Calculated properties

In experiments on unstrained Ni3 Sn4 (C2/m), the volume is 17.86 Å³/atom (diffraction). At the PET-OMAD-S (machine-learned potential) level, Ni3 Sn4 in C2/m (+0.8% (010) biaxial strain) shows a volume of 17.6 Å³ per atom.
According to MACE-MPA-0 (machine-learned potential), La2ZnVO6 in P4/mmm has a volume of 12.2 Å³ per atom.
At the AM05 level, ordered Ba₀.₅Sr₀.₅O in P4/mmm (at 3 GPa) shows a volume of 18.5 Å³ per atom.
In the lab, CrSi2 (P6222) shows a volume of 12.02 Å³/atom (diffraction). At the MACE-MPA-0 (machine-learned potential) level, C40 CrSi₂ in P6₂22 shows a volume of 11.9 Å³ per atom.
At the PBE level, Ge1 Si1 Ta1 Ti1 in Pmmm (-2% uniaxial deformation along [100]) shows a volume of 15.9 Å³ per atom.
When unstrained WC (P-6m2) is measured, the volume is 10.32 Å³/atom (diffraction). According to PBE, hexagonal WC in P-6m2 (-2% biaxial strain in the (0001) plane) has a volume of 10.2 Å³ per atom.
According to PET-OMat-S (machine-learned potential), Cu6Zn in R-3m (+3% biaxial strain in the (0001) plane) has a volume of 12.6 Å³ per atom.
Measurements on FeCO3 (R-3c) find a volume of 9.75 Å³/atom (diffraction). According to PBEsol, siderite (FeCO3) in R-3c has a volume of 9.4 Å³ per atom.
At the rigid-ion Morse (force field) level, Ge1 O6 Si2 in C222 (-1.5% (001) biaxial strain) shows a volume of 14.7 Å³ per atom.
At the PBE level, I2 N2 Sr2 Ti1 in I4/mmm (at 10 GPa) shows a volume of 19.8 Å³ per atom.
Experimentally, unstrained Pd2 Si1 (P-62m) has a volume of 13.94 Å³/atom (diffraction). According to PBE, Pd2 Si1 in Fm3̄m (+1% (001) biaxial strain) has a volume of 15.7 Å³ per atom.
At the PBEsol level, BaLa2HfO6 in R32 shows a volume of 17.3 Å³ per atom.
According to PBE+D3, ordered HgSe₀.₂₅Te₀.₇₅ in P4̄3m (-3.6% uniaxial deformation along [111]) has a volume of 32.9 Å³ per atom.
When Sn (I4/mmm) is measured, the volume is 29.51 Å³/atom (diffraction). At the MACE-MPA-0 (machine-learned potential) level, bct Sn in I4/mmm (I4/mmm before relaxation) shows a volume of 27.4 Å³ per atom.
According to PBEsol, Cr2Ir3Cu3 in P-4m2 (at 15 GPa) has a volume of 12.0 Å³ per atom.
Experiment gives unstrained InSb (F-43m) a volume of 33.98 Å³/atom (diffraction). At the r²SCAN level, wurtzite InSb in P63mc (+2% biaxial strain in the (0001) plane) shows a volume of 36.3 Å³ per atom.
According to SevenNet-l3i5 (machine-learned potential), ordered Sn₀.₅Si₀.₅O₂ in C2 (-3% (100) biaxial strain) has a volume of 18.2 Å³ per atom.
Experimentally, unstrained FeS2 (Pnnm) has a volume of 13.61 Å³/atom (diffraction). At the r²SCAN level, orthorhombic FeS₂ (-0.8% uniaxial deformation along [001]) shows a volume of 13.5 Å³ per atom.
According to rigid-ion Morse (force field), ordered Sr₀.₅Ca₀.₅TiO₃ in Cmcm (-2.25% (010) biaxial strain) has a volume of 11.5 Å³ per atom.
According to PBE+D3, Ga6 In1 P2 Sb5 in R3m has a volume of 27.9 Å³ per atom.
In the lab, Br1 K1 (Fm-3m) shows a volume of 35.69 Å³/atom (diffraction). According to PET-MAD-S 1.6 (machine-learned potential), Br1 K1 in Pm3̄m has a volume of 31.6 Å³ per atom.
According to PET-OMAD-S+D3(BJ) (machine-learned potential), 2H-WSSe (-2% (0001) biaxial strain) has a volume of 17.1 Å³ per atom.
According to PBE, Ag1 Al4 Cu2 Ni1 in Pmmm (+3% (001) biaxial strain) has a volume of 14.0 Å³ per atom.
When LiNbO3 (R-3c) is measured, the volume is 10.29 Å³/atom (diffraction). At the PBEsol level, paraelectric LiNbO3 in R-3c shows a volume of 10.6 Å³ per atom.
According to MACE-MPA-0+D3(BJ) (machine-learned potential), ordered Cd₀.₅Hg₀.₅S in Cm has a volume of 25.7 Å³ per atom.
At the PBEsol level, Ca1 O6 Sn1 Ti2 in P4mm shows a volume of 12.3 Å³ per atom.
According to PBEsol, ordered Ge₀.₅Si₂.₅N₄ in I4̄ (+1% (001) biaxial strain) has a volume of 10.0 Å³ per atom.
According to PBE, Hf2Zr3N5 in I4/mmm has a volume of 11.9 Å³ per atom.
When InP (F-43m) is measured, the volume is 25.27 Å³/atom (diffraction). According to PBEsol, rock-salt InP has a volume of 20.4 Å³ per atom.
According to revPBE+D3, ZnSnO2 in P4/nmm has a volume of 14.7 Å³ per atom.
According to GFN1-xTB (tight binding), Mo1 Ni6 Si6 in P6/mmm has a volume of 13.6 Å³ per atom.
According to PBEsol, Ba1 Te3 in P4̄2₁m (-1.2% uniaxial deformation along [100]) has a volume of 33.2 Å³ per atom.